DFT results

Formula  Symmetry  System  Theory  Remark  Computed direct gap Eg,dir [eV]  experimental value
zincblende CdSe  F-43m  -  DFT (r2SCAN)  -  1.061  band gap = 1.7 eV (zincblende, 300 K)
Ag2CdS2  P-3m1  -  DFT (r2SCAN)  doubtful: the gap is so narrow that the bands may be crossed or inverted  0.284  -
zincblende GaP  -  +1.5% (001) biaxial strain, out-of-plane dimension fixed  PBE+rVV10L  -  1.366  unstrained GaP (F-43m): smallest direct gap = 2.74 eV (approximate)
w-AlN  -  under biaxial strain of +0.5% in the (0001) plane  DFT (r2SCAN)  -  4.786  unstrained AlN (adamantine, P63mc): band gap = 6.2 eV (300 K)
B3N2As  I-4m2  -3% [100] uniaxial strain, lateral dimensions fixed  hybrid DFT (HSE06)  -  1.398  -
3C-SiC  F-43m  -  GW (G0W0@PBE)  -  5.611  smallest direct gap = 5.8 eV (3C, X5v-X1c critical point transition, assigned with band calculation, reflectivity)
antifluorite Na2Se  -  under biaxial strain of -2% in the (110) plane  GW (G0W0@PBE)  -  3.667  -
fluorite CdF2  Fm-3m  -1.6% biaxial strain in the (001) plane  HSE06@PBE  -  5.589  unstrained CdF2 (Fm-3m): smallest direct gap = 8.4 eV
cubic BAs  F-43m  -  PW91  -  3.362  smallest direct gap = 4.12 eV (zinc blende, 300 K, spectroscopic ellipsometry)
TiSi3C4  P-4m2  under biaxial strain of +1% in the (001) plane  HSEsol  -  2.231  -
rocksalt SrS  -  -  DFT (LDA)  -  2.654  smallest direct gap = 4.83 eV (NaCl structure, 2 K, at X)
YNaS2  R-3m  P = 0.5 GPa  hybrid DFT (HSE06)  -  4.120  -
rutile MgF2  P42/mnm  +1% [001] uniaxial strain  PBEsol+D3  -  6.657  unstrained MgF2 (P42/mnm): band gap = 12.0 eV
YGaN2  P-4m2  -  DFT (PBEsol)  -  1.746  -
wurtzite CdTe  P63mc  -  DFT (r2SCAN)  -  1.226  CdTe (P63mc): band gap = 1.47 eV (film, UV-Vis absorption)
antifluorite Be2C  -  -  optB86b-vdW  -  4.182  -
cubic double perovskite WMgBa2O6  -  -  WC  -  2.937  -
SnHfS4  I-4  -  HSE03  -  2.486  -
half-Heusler TiPtGe  F-43m  -  GW (G0W0@PBE)  -  2.248  -
zinc-blende ZnS  F-43m  +1% uniaxial strain along [111]  GLLB-SC  -  3.675  unstrained ZnS (sphalerite, F-43m): band gap = 3.54 eV (298 K)
CdSc2Se4  I-4  -  PBE0  -  4.061  -
α-alane (AlH3)  -  under biaxial strain of +2% in the (10-10) plane  PBE0  -  4.168  unstrained AlH3 (R-3c): optical gap = 3.72 eV (powder, UV-vis diffuse reflectance absorption edge)
ZnMgO2  P3m1  under biaxial strain of -0.75% in the (0001) plane  DFT (PBE)  -  1.830  ZnMgO2 (alloy, P63mc): band gap = 4.5 eV (film)
LiAlSi  F-43m  -2% biaxial strain in the (110) plane  hybrid DFT (HSE06)  -  2.082  -